First-principles data

At the MS2 level, NbAuAl (space group No. 194) shows a volume of 16.5 Å³ per atom.
According to DFT (r2SCAN), ordered Mg₀.₅Zn₀.₅O (space group No. 115) (at a pressure of 15 GPa) has a volume of 10.2 Å³ per atom.
According to SevenNet-0 (machine-learned potential), Sr₂LaTaO₆ (space group No. 12) has a volume of 15.5 Å³ per atom.
According to DFT (r2SCAN), Pd₂AuIn (space group No. 123) has a volume of 16.6 Å³ per atom.
At the r²SCAN+rVV10 level, Cu₇Si (space group No. 225) (uniaxial strain ε = +1% along [110]) shows a volume of 11.4 Å³ per atom.
According to PET-OMat-S (machine-learned potential), Ir₅Co (space group No. 123) has a volume of 13.9 Å³ per atom.
Measurements on unstrained CeScSi (I4/mmm) find a volume of 24.26 Å³/atom (diffraction). At the hybrid DFT (HSE06) level, CeScSi (space group No. 139) (-2% biaxial strain parallel to (001)) (remark: doubtful) shows a volume of 24.1 Å³ per atom.
According to PET-OMat-S (machine-learned potential), WMoIrCo (space group Pmmm) (-1.2% biaxial strain in the (001) plane) has a volume of 13.9 Å³ per atom.
According to SOGGA, MgHfIr₂ (space group No. 225) has a volume of 15.6 Å³ per atom.
According to DFT (PBEsol), Ti₂MoSn (space group No. 40) has a volume of 16.8 Å³ per atom.
At the DFT (LDA) level, AuInSn (space group No. 131) shows a volume of 23.4 Å³ per atom.
According to DFT (PBEsol), ordered Mg₀.₅Zn₀.₅S₀.₇₅Te₀.₂₅ (space group No. 38) (at a pressure of 2 GPa) has a volume of 22.3 Å³ per atom.
In experiments on ZnAl2O4 (Fd-3m), the volume is 9.44 Å³/atom (diffraction). According to PET-MAD-S 1.6 (machine-learned potential), ZnAl2O4 spinel (space group Fd-3m) has a volume of 9.4 Å³ per atom.
According to DFT (LDA), AuIrO₂ (space group No. 194) has a volume of 12.6 Å³ per atom.
At the WC level, Y2PdZnO6 (space group R-3) shows a volume of 11.6 Å³ per atom.
According to BLYP, Mg₂ZrCu (space group No. 139) has a volume of 19.9 Å³ per atom.
According to hybrid DFT (HSE06), MgHf₂N (space group No. 12) has a volume of 17.2 Å³ per atom.
According to BEEF-vdW, ordered Ta₀.₅Nb₀.₅Mn (space group No. 123) has a volume of 14.4 Å³ per atom.
At the DFT (PBEsol) level, YPdLi₄ (space group No. 216) shows a volume of 16.7 Å³ per atom.
At the DFT (PBEsol) level, SiGe₄C (space group No. 119) (at a pressure of 3 GPa) shows a volume of 17.8 Å³ per atom.
According to vdW-DF, HfSnPtS₆ (space group No. 149) has a volume of 24.2 Å³ per atom.
Experimentally, unstrained GaN (P63mc) has a volume of 11.52 Å³/atom (diffraction). According to GFN1-xTB (tight binding), wurtzite GaN (space group P63mc) (-1% biaxial strain in the (10-10) plane) has a volume of 12.8 Å³ per atom.
Experiment gives ZnO (P63mc) a volume of 11.90 Å³/atom (293 K, diffraction). According to DFT (LDA), rocksalt zinc(II) oxide (space group No. 225) has a volume of 9.3 Å³ per atom.
At the hybrid DFT (HSE06) level, CuCoP (space group No. 129) shows a volume of 12.0 Å³ per atom.
As measured, unstrained ZnS (4-layer polytype, P63mc) has a volume of 19.81 Å³/atom (diffraction). According to DFT (LDA), 4H-ZnS (space group P63mc) (+2.4% biaxial strain in the (0001) plane) has a volume of 19.7 Å³ per atom.
According to HISS, Al₃N₂As (space group No. 119) has a volume of 13.4 Å³ per atom.
According to HSEsol, ordered AlP₀.₄As₀.₄Sb₀.₂ (space group No. 160) has a volume of 22.7 Å³ per atom.
At the rev-vdW-DF2 level, Zr₂TaC₃ (space group No. 164) shows a volume of 12.3 Å³ per atom.
According to PET-MAD-S 1.6 (machine-learned potential), RhCuAl₄ (space group No. 124) has a volume of 15.4 Å³ per atom.
According to PET-OMat-S (machine-learned potential), ordered Al₀.₂₅Ga₀.₇₅P (space group No. 156) has a volume of 20.9 Å³ per atom.
According to DFT (PBEsol), TiTaWAl (space group No. 99) has a volume of 16.1 Å³ per atom.
At the PET-OMAD-S (machine-learned potential) level, In7Sn2 (space group P-31m) shows a volume of 25.8 Å³ per atom.